First-principles data

Calculations on Ni2Co3Si10 (space group Immm) (-2% biaxial strain in the (001) plane) with GGA-PBEsol yield an electronic density of states near the Fermi level (within about 0.4 eV) of 0.204 states/eV per atom, a total energy per atom referenced to zero strain of 11.72 meV per atom and a mean in-plane normal stress in the tension-positive convention of -7.464 GPa. With DFT-LDA, we obtain for Ga3P2As (space group P3m1) a theoretical band gap Eg of 1.21 eV. With PET-MAD-S 1.6 (machine-learned potential), we obtain for Co2NBr (space group P-4m2) (remark: without LO-TO splitting) a highest phonon wavenumber at q = 0 (without LO–TO splitting) of 660 1/cm. With MACE-MPA-0 (machine-learned potential), we obtain for AgCoSi2 (space group Pmn2_1) an E_f of 0.03 eV per atom. With r²SCAN, we obtain for a sheet of In2TeSe (remark: doubtful) an ionization potential of 5.67 eV. Calculations on Ba2ZrTiO6 (space group P4mm) (+3% biaxial strain in the (110) plane) with GGA-PBE yield a mean in-plane normal stress in the tension-positive convention of 6.434 GPa. With PET-OMAD-S (machine-learned potential), we obtain for NbZrHf2O8 (space group Pmm2) (+2% biaxial strain in the (001) plane) a V/N of 11.1 Å³/atom. With DFT-LDA, we obtain for Cu3Pt (space group R-3m) a V/N of 12.1 Å³/atom. Calculations on Al6Ru3Ti (space group Amm2) (at 5 GPa) with r²SCAN yield a V/N of 13.7 Å³/atom. With GGA-PBEsol, we obtain for AlGa2N3 (space group P3m1) (-3% uniaxial strain along [11-20]) a unit-cell edge length a of 3.157 Å, a lattice constant c of 15.44 Å, a calculated density of 5.299 g cm⁻³, a mean NN distance of 1.909 Å, a minimum first-shell coordination distance d_min of Al of 1.893 Å and a longest Al–neighbour distance in the first coordination sphere of 1.911 Å. With GGA-PBEsol, we obtain for Cu7Ni (space group C2/m) a V/N of 11.3 Å³/atom. Calculations on wurtzite gallium phosphide with HSE06@PBE yield a theoretical smallest valence-to-conduction band gap at the same k-point of 2.032 eV. In the lab, GaP (P63mc) shows a band gap of 2.19 eV (nanostructure, film, 10 K, photoluminescence excitation). Calculations on TaW3S6Se2 (space group Imm2) with PBE+D3(BJ) yield a V/N of 18.3 Å³/atom. Calculations on Co4V2TiZrSi4 (space group Pm) (+1% biaxial strain in the (001) plane) with GGA-PBEsol yield an electronic density of states near the Fermi level (within about 0.4 eV) of 0.827 states/eV per atom. Calculations on Nb2S3Se (space group P-6m2) with DFT-LDA (remark: doubtful) yield an electronic density of states near the Fermi level (within about 0.4 eV) of 0.702 states/eV per atom. Calculations on L12 Ir3Ta (space group Pm-3m) with GGA-PBEsol yield a V/N of 14.7 Å³/atom. Experiment gives it a volume of 14.70 Å³/atom (diffraction).